When Cs4Cl3F (Pm-3m) is calculated with WC (remark: doubtful: it includes the strain energy of another functional's geometry), the CsF–CsCl mixing energy (Fm-3m endmembers as reference) is 54.88 meV atom⁻¹.

We ran SCAN on lanthanum yttrium oxide (LaYO<sub>3</sub>) (No. 156) and found that its calculated E<sub>g</sub>^dir is 4.873 eV.

We ran PBEsol on cubic aluminum arsenide (under biaxial strain of +1% in the (111) plane) and found that its hole effective mass m<sub>h</sub>* harmonically averaged over directions is 0.226 m_e, its elastic strain energy is 2.168 meV atom⁻¹ and its mean biaxial stress (tension positive) is 1.534 GPa.

When Na<sub>2</sub>LiCo<sub>3</sub>O<sub>6</sub> (No. 12) is calculated with PBEsol, the G<sub>VRH</sub> is 91.33 GPa, the aggregate Young's modulus Y (VRH) is 228.8 GPa, the maximum zone-centre vibrational frequency of the computational cell is 593.7 cm-1, the LiCoO<sub>2</sub>–NaCoO<sub>2</sub> mixing energy (R-3m endmembers as reference) is 20.41 meV atom⁻¹, the Poisson's ratio (Voigt–Reuss–Hill average) is 0.253 and the longitudinal wave velocity of the polycrystalline aggregate is 7.375 km/s.

We ran PBEsol on Ta3HfC4 (P4/mmm) (on the lattice of Ta3TiC4) and found that its room-temperature resistivity is 15.1 micro-ohm cm.

When HfZrNb<sub>2</sub>N<sub>4</sub> (No. 187) is calculated with r2SCAN, the stiffness matrix element C33 is 600.1 GPa, the stiffness matrix element C44 is 137.0 GPa, the Poisson's ratio (Voigt–Reuss–Hill average) is 0.260, the longitudinal wave velocity of the polycrystalline aggregate is 7.409 km/s, the aggregate shear-wave velocity V<sub>S</sub> is 4.218 km/s and the elastic Debye temperature θ<sub>D</sub> is 623.8 K.

We ran r2SCAN on nantokite (copper(I) chloride) and found that its volumetric mass density is 4.275 g/cm³, its avg. NN distance r<sub>NN</sub> is 2.320 Å, its cell length a is 5.358 Å and its average of the 4 shortest interatomic distances from the Cl site is 2.320 Å. In experiments on CuCl (F-43m), the density is 4.136 g/cm³ (nantokite, synthetic) and a = 5.42 Å (ZnS type).

When lead telluride (PbTe) (No. 187) is calculated with PBEsol, the K<sub>0</sub> is 39 GPa. In experiments on PbTe (cubic, Fm-3m), the bulk modulus is 41 GPa (293 K, polycrystal average from single-crystal data).

When lanthanum sulfide chloride (LaSCl) (No. 129) is calculated with PBEsol (remark: without LO-TO splitting), the top zone-centre optical mode is 293 cm-1.

When GaBAs<sub>2</sub> (No. 115) is calculated with PET-OMAD-S (machine-learned potential), the K<sub>0</sub> is 92 GPa.

We ran PBEsol on ZrSiC<sub>2</sub> (No. 156) and found that its hole effective mass m<sub>h</sub>* harmonically averaged over directions is 0.350 m_e, its G<sub>VRH</sub> is 51.97 GPa, its aggregate Young's modulus Y (VRH) is 141.1 GPa, its stiffness matrix element C11 is 270.4 GPa and its stiffness matrix element C12 is 95.68 GPa.

We ran r2SCAN on shandite Rh<sub>3</sub>Sn<sub>2</sub>S<sub>2</sub> (No. 166) and found that its V/N is 17.8 Å³/atom.

We ran PET-MAD-S 1.6 (machine-learned potential) on AgPN2 (I-42d) and found that its V/N is 11.1 Å³/atom.

We ran PBE on hcp lead (No. 194) (remark: doubtful) and found that its Fermi-surface average of v<sub>F</sub> is 10.67 10⁵ m/s.

When Li2O (Fm-3m) is calculated with rigid-ion Morse (force field), the V/N is 8.2 Å³/atom. Measurements on it find a volume of 8.19 Å³/atom (diffraction).

We ran PBEsol on AlB<sub>2</sub>N<sub>2</sub>P (No. 119) (under biaxial strain of -2.4% in the (001) plane) and found that its average electron effective mass is 0.32 m_e.